GaAl4As2P3 [I-4m2] / DFT (r2SCAN) (remark: without LO-TO splitting) / highest phonon wavenumber at q = 0 (without LO–TO splitting) 463 cm-1
In1 Sn7 [I4̄2m] / hybrid DFT (HSE06) (remark: doubtful: the k-mesh, or the interpolation on it, may be too coarse) / density of electronic states g(E) within roughly 0.2 eV on either side of the Fermi level 0.436 states/eV per atom
Co1 Si2 Zr2 [C2/m], uniaxially strained by -0.8% along [010] / DFT-PBEsol (remark: without LO-TO splitting) / highest phonon wavenumber at q = 0 (without LO–TO splitting) 430 cm-1
Ga6 In1 P7 [R3m], biaxial ε∥ = +2%, (0001) plane / r2SCAN+rVV10 / atomic volume 21.5 A^3/atom
C1 N2 Nb4 [I4̄m2] / DFT (r2SCAN) / density of electronic states g(E) within roughly 0.2 eV on either side of the Fermi level 0.451 states/eV per atom
Ca2 Ga4 Sr1 [Immm] / PET-OMAD-S (machine-learned potential) / polycrystalline shear modulus in the Voigt-Reuss-Hill approximation 23.41 GPa / VRH Young's modulus 57.47 GPa / Poisson's ratio (Hill) 0.228 / aggregate compressional wave velocity VP 3.976 km/s / speed of sound (shear waves, polycrystal) 2.361 km/s / elastic Debye temperature θD 265.4 K
Al1 Co1 Si1 [P2₁/m], at 6 gigapascals / DFT (r2SCAN) / density of electronic states g(E) within roughly 0.2 eV on either side of the Fermi level 0.441 states/eV per atom
gadolinium vanadate (GdVO₄) [P4/nbm] / DFT (r2SCAN) (remark: without LO-TO splitting) / highest phonon wavenumber at q = 0 (without LO–TO splitting) 818 cm-1 [expt.: GdVO4 (I41/a): highest zone-centre phonon = 830 cm⁻¹ (Raman)]
HfTi2S6 [P-31m] / rVV10 / computed lowest direct bandgap 0.687 eV
ordered Sn₀.₂₅Si₀.₇₅ [P3̄m1], at 3 gigapascals / DFT-PBEsol / atomic volume 22.4 A^3/atom
zinc-blende cadmium telluride [F4̄3m], biaxial ε∥ = -2%, (110) plane / PET-OMAD-S+D3(BJ) (machine-learned potential) / mean κ_lat (T = 300 K) 4.248 W/m-K / average κL at 300 K (isotopically pure) 4.321 W/m-K [expt.: unstrained CdTe (zincblende, F-43m): thermal conductivity = 0.0628 W/(cm K), or 6.28 W/(m K) (approximate)]
Ga1 Sr1 Zn1 [P6₃/mmc] / DFT-PBEsol / formation energy from the elements -0.35 eV atom⁻¹
Sn1 V1 [P2₁3] / PET-OMAD-S (machine-learned potential) / atomic volume 17.3 A^3/atom
TaVW2 [P2/m] / DFT-PBEsol / lowest zone-center optical phonon frequency (negative if imaginary) 141.6 cm-1 / electron-phonon coupling parameter 0.386 / mean free path le of conduction electrons at 300 K 9.207 nm
As2 Ba3 In2 P2 [C2] / DFT (LDA) (remark: doubtful: it includes the strain energy of another functional's geometry) / formation energy referenced to the C2/c phases of Ba₃In₂P₄ and Ba₃In₂As₄ 3.626 meV/atom
Cu1 Pt2 Ti1 [I4/mmm] / DFT (LDA) / density of electronic states g(E) within roughly 0.2 eV on either side of the Fermi level 0.420 states/eV per atom / average Fermi velocity 5.098 10⁵ m/s